With DFT (PBE), we obtain for LuScTaNbO8 in P2 a shear modulus (Hill average) of 59.15 GPa, a Young's modulus (Hill average) of 157.6 GPa, a highest zone-centre vibration of the computed cell of 788.6 cm⁻¹, an energy of mixing from Sc2TaNbO8 and Lu2TaNbO8 in the P2 structure of 7.041 meV/atom, a Poisson's ratio (Hill average) of 0.332 and a longitudinal speed of sound in a polycrystal of 5.810 km/s.
Calculations on a neutral missing Ni atom (v_Ni) in B2 NiGa in No. 221 (in the gallium-rich limit, using a cell of 32 atoms) with PET-MAD-S 1.6 (machine-learned potential) yield a defect formation energy of -0.52 eV.
With DFT-LDA, we obtain for a sheet of WMoO6 in Pmn21 (2 layers) a mean electron mass of 0.50 electron masses.
Calculations on RhPtPb₄ in No. 97 with r2SCAN meta-GGA yield a volume of 23.0 Å³ per atom.
With DFT (PBE), we obtain for the (110) facet of zinc-blende cadmium telluride in No. 216 (9.3 Å thin film) an ionization potential of 5.32 eV. In experiments on it, the ionisation energy is 5.8 eV ((110) face).
Calculations on SrCa₂AsBr₃ in No. 123 with DFT-LDA yield a mean electron mass of 0.36 electron masses.
Calculations on the (010) facet of PtNiGeSi in No. 11 (3.6 Å thin film) with DFT (PBE) yield a surface energy of 1.08 J/m².
With PBE+D3(BJ), we obtain for hafnium tetrachloride in No. 13 a mean electronic relative permittivity of 3.215.